According to PBE, a sheet of MoW2S6 [Cm] (2 layers) has a CBM depth below vacuum of 4.04 eV.
At the PBEsol level, P substituting for As in ZrCuSiAs [P4/nmm] (1 in 8) shows an electronic density of states near the Fermi level (within about 0.4 eV) of 0.191 states/eV per atom.
Experimentally, AlGa2N3 (alloy, P63mc) has a band gap of 4.09 eV (film, photoluminescence peak). According to HSEsol, trigonal AlGa2N3 [#156] has a calculated E_gap of 3.57 eV.
According to PBEsol, the (110) surface of zinc-blende SiGe [F-43m] (9.9 Å film, hydrogen-capped) (remark: doubtful: it includes the strain energy of another functional's geometry) has a surface energy γ relative to the bulk crystal and gas-phase H2 of 0.253 J m-2.
According to PBE, cubic Li2PtGa(110) surface [#216] (8.5 Å film) (remark: doubtful: it includes the strain energy of another functional's geometry) has a surface energy γ of 0.92 J m-2.
According to PBEsol, Cu substituting for Zn (site 3 of 3) in MgZnO2 [Cm] (16.7% Cu) has a total magnetic moment per cell of 0.999 Bohr magnetons and a maximum spin magnetic moment on a single atom of 0.572 Bohr magnetons.
According to r2SCAN, neutral antisite arsenic on the germanium sublattice (AsGe) in chalcopyrite ZnGeAs2 (32-atom cell, from the pure elements) (remark: doubtful: it includes the strain energy of another functional's geometry) has a formation energy E_f of 1.15 eV.
At the r2SCAN level, a neutral N vacancy (next to 1 Nb and 5 Ti) in Ti4NbN5 [C2/m] (30-atom cell) shows an electronic density of states near the Fermi level (within about 0.4 eV) of 0.425 states/eV per atom.